crystal  symmetry  case  method  remark  result  expt.
Rb2MoCl6  Fm-3m  -  r2SCAN  without LO-TO splitting  highest phonon wavenumber at q = 0 (without LO–TO splitting) 331 1/cm  -
InSc2AlS6  R3  -  MACE-MPA-0 (machine-learned potential)  -  mean atomic volume 21 Å3/atom  -
ordered CdS0.5Se0.5  R3m, #160  (0001) plane strained biaxially by -2%  SevenNet-l3i5+D3(BJ) (machine-learned potential)  without LO-TO splitting  highest phonon wavenumber at q = 0 (without LO–TO splitting) 268 1/cm  -
AlB5N4P2  P3m1  -  r2SCAN  doubtful: it includes the strain energy of another functional's geometry  enthalpy of formation -0.1 eV atom⁻¹  -
cubic Cl3CsPb  Pm-3m, #221  -  PET-OMat-S (machine-learned potential)  -  polycrystalline longitudinal sound velocity 2.959 km/s; speed of sound (shear waves, polycrystal) 1.545 km/s; Θ_D (elastic) 153.4 K  longitudinal speed of sound 2.594 km/s (cubic perovskite, single crystal, 323 K, isotropic Hill average from single-crystal elastic constants, ultrasonic pulse), transverse speed of sound 1.166 km/s (cubic perovskite, 323 K, isotropic Hill average from single-crystal constants, pulse ultrasonic elastic constants), Debye temperature 119 K (cubic perovskite, single crystal, 323 K, from elastic constants, isotropic Hill average from single-crystal elastic constants, ultrasonic pulse)
O2Si  P6222, #180  (0001) plane strained biaxially by +1.2%  PBE  -  calculated band gap 5.6 eV  unstrained O2Si (phase not stated): band gap 9.0 eV (indirect)
ordered Mg0.25Zn0.75O  P3m1, #156  (0001) plane strained biaxially by +1%  PBEsol  doubtful  ε(0) 9  -
ScCu2PS2  I4/mmm  -3% uniaxial strain along [100]  r2SCAN  -  D(E) averaged from about 0.2 eV below to about 0.2 eV above E_F 0.696 states/eV per atom  -
InBa2NbO6  P4/mmm  at 4.5 GPa  r2SCAN  -  volumetric change -2.791 %  -
Na2O13V6  C2/m, #12  -  PBE+U  -  enthalpy of formation -2.4 eV atom⁻¹  -
AlInO3  R3c, #161  -  PBE0@PBE  -  calculated band gap 4.5 eV  -
Mo2W  P-3m1, #164  +2.4% strain along [0001], no Poisson relaxation  PET-OMAD-S (machine-learned potential)  -  minimum optical phonon frequency ω_min at the Γ point (imaginary modes negative) 173.9 1/cm  -
Fe2Ni4PdPt  Pmmm, #47  (001) plane strained biaxially by -1%  PBEsol  -  maximum first-shell bond length around iron 2.570 angstrom; perpendicular strain ε_⊥ along the (001) normal 1.125 %  -
ordered In0.25Ga0.25Al0.5P  P3m1, #156  +3% biaxial strain in (0001), no Poisson relaxation  GW (G0W0 from PBE)  -  calculated smallest direct gap 1.579 eV  -
ordered Sr0.5Ca0.5SnO3  Fm-3m, #225  -  SCAN  -  mean atomic volume 13 Å3/atom  -
c-BP  -  +2.25% biaxial strain in (001), no Poisson relaxation  GFN1-xTB (tight binding)  without LO-TO splitting  highest phonon wavenumber at q = 0 (without LO–TO splitting) 747 1/cm  unstrained BP (zinc blende, F-43m): highest zone-centre phonon 794 cm⁻¹ (300 K, Raman scattering)